YAlN₂ (P3m1, No. 156) was studied in GGA-PBE (remark: doubtful: it includes the strain energy of another functional's geometry), where its formation energy equals -1.2 eV/atom. Within GGA-PBE, La₄Ti₃O₁₂ (R3̄, No. 148) is found to have a theoretical band gap of 3.0 eV. When it is measured, the band gap is 3.95 eV (powder, diffuse reflectance onset). Within LAK, NiSnS2 (P-3m1) is found to have a theoretical band gap of 0.0 eV. Within GGA-PBEsol, BaTiO₂S (P4/mmm, No. 123) is found to have a hole mass (harmonic mean over directions) of 0.591 m_e. Within WC, NbAg₂ (I4/mmm, No. 139) (P = 9 GPa) is found to have a theoretical band gap of 0.0 eV. Within HSE06@PBE, ordered In₀.₂₅Ga₀.₂₅Al₀.₅N (Cm, No. 8) is found to have a theoretical smallest direct gap of 2.928 eV. Within PET-OMat-S (machine-learned potential), ordered In₀.₅Ga₀.₅P₀.₅As₀.₅ (P3m1, No. 156) (ε = -3% along [0001], all other strain components zero) is found to have a lowest optical phonon at the zone centre (negative if imaginary) of 46.31 cm⁻¹. BaScV2O6 (P-1) was studied in PBE+U, where its formation energy equals -3.0 eV/atom. InBN₂ (Cm, No. 8) (under uniaxial strain of +3% in the [010] direction) was studied in LDA, where its volume equals 11 Å³/atom. A two-dimensional (2D) nanosheet of molybdenum(IV) selenide (uniaxial strain εyy = -2.4%, y in-plane and ⊥ shortest lattice vector) was studied in GFN1-xTB (tight binding), where its lowest optical phonon at the zone centre (negative if imaginary) equals 139.8 cm⁻¹. In₂BN₃ (P6₃mc, No. 186) was studied in GGA-PBEsol, where its density equals 6.426 g/cm³, its mean distance to the nearest neighbour equals 1.851 Å, its lattice constant a equals 3.230 Å, its lattice constant c equals 16.15 Å and its mean distance from the In site to its 4 nearest neighbours equals 2.093 Å. Within PET-OMat-S (machine-learned potential), CoNi₄Si₁₀ (Immm, No. 71) (+2.4% equibiaxial strain in (001)) is found to have an energy relative to the unstrained cell of 9.740 meV/atom and a mean in-plane stress, positive in tension of 4.918 GPa. Al7GaN4P4 (Pm) (at 2 GPa) was studied in HSEsol (remark: doubtful: the step to a band edge, which was taken from another method's bands, may not hold here), where its theoretical smallest direct gap equals 0.383 eV. Within RPBE, 21R-carborundum (-2% equibiaxial strain in (0001)) is found to have a hole mass (harmonic mean over directions) of 0.763 m_e. Experiment gives unstrained SiC (6H, P63mc) a hole mass of 1 m_e. Within GGA-PBEsol, tantalum diboride (P6₃/mmc, No. 194) is found to have a formation energy of -0.7 eV/atom. Experimentally, TaB2 (P6/mmm) has a formation enthalpy of -188.7 kJ/mol (298 K, fluorine bomb calorimetry). Within MACE-MPA-0 (machine-learned potential), Sc3AlN (Pm-3m) is found to have a volume of 17 Å³/atom. Ba2TiSnO6 (Fm-3m) was studied in GGA-PBEsol, where its theoretical band gap equals 2.9 eV. ordered Cd₀.₄Zn₀.₆S₀.₈Se₀.₂ (R3m, No. 160) (P = 0.5 GPa) was studied in r²SCAN, where its mean electron effective mass equals 0.17 m_e. HfSn₂GeO₈ (Cmm2, No. 35) (under uniaxial strain of -1.5% in the [100] direction) was studied in LDA, where its hole mass (harmonic mean over directions) equals 1.534 m_e, its energy relative to the unstrained cell equals 3.046 meV/atom and its uniaxial stress, positive in tension equals -5.405 GPa. LiSbTe₂ (R3m, No. 160) was studied in PET-MAD-S 1.6 (machine-learned potential), where its formation energy equals -0.4 eV/atom. Within LDA, Cr3Si-type Zr₃Hg is found to have a volume of 20 Å³/atom. Experiment gives it a volume of 21.48 Å³/atom (diffraction). AlSbO4 (P3121) (-1.5% biaxial strain in the (0001) plane) was studied in HSE06@PBE, where its theoretical smallest direct gap equals 4.495 eV. thallium monoiodide (P6₃/mmc, No. 194) was studied in rev-vdW-DF2, where its volume equals 53 Å³/atom. In the lab, TlI (Pm-3m) shows a volume of 36.99 Å³/atom (diffraction). Within GGA-PBEsol, ordered TiSi₀.₇₅Ge₀.₂₅ (P2/m, No. 10) (P = 15 GPa) is found to have a density of states within about 0.2 eV of the Fermi level of 0.526 states/eV per atom. Within GGA-PBE, MgSnO3 (Pm-3m) (remark: without LO-TO splitting) is found to have a highest zone-center phonon frequency of 755 cm-1. InMo (Pm-3m) was studied in MACE-MPA-0 (machine-learned potential), where its elastic constant C11 equals 161.4 GPa, its elastic constant C12 equals 182.8 GPa and its elastic constant C44 equals 73.41 GPa. Within LDA, ordered Al₁.₅Ga₀.₅S₃ (R3, No. 146) is found to have a formation energy of -1.1 eV/atom. Within GGA-PBEsol, rorisite (CaFCl) (P = 5 GPa) is found to have a change in volume of -6.721 %. Within SevenNet-0 (machine-learned potential), InFe₃O₆ (R3, No. 146) is found to have a volume of 11 Å³/atom. wurtzite InP (P63mc) was studied in r2SCAN+D3(BJ), where its theoretical band gap equals 1.2 eV. Measurements on InP (P63mc) find a band gap of 1.42 eV (nanostructure, 300 K, photoluminescence). Ag₃NO₄ (P4̄3n, No. 218) was studied in GGA-PBEsol, where its density of states within about 0.4 eV of the Fermi level equals 0.205 states/eV per atom. Mg₃Zn₄O₇ (Cm, No. 8) (Cm ordered phase, 52% dissimilar pairs) was studied in r²SCAN, where its density equals 4.476 g/cm³, its mean distance to the nearest neighbour equals 1.967 Å, its lattice constant a equals 13.96 Å, its lattice constant b equals 3.235 Å, its lattice constant c equals 7.885 Å and its β of the conventional cell equals 111.6 °.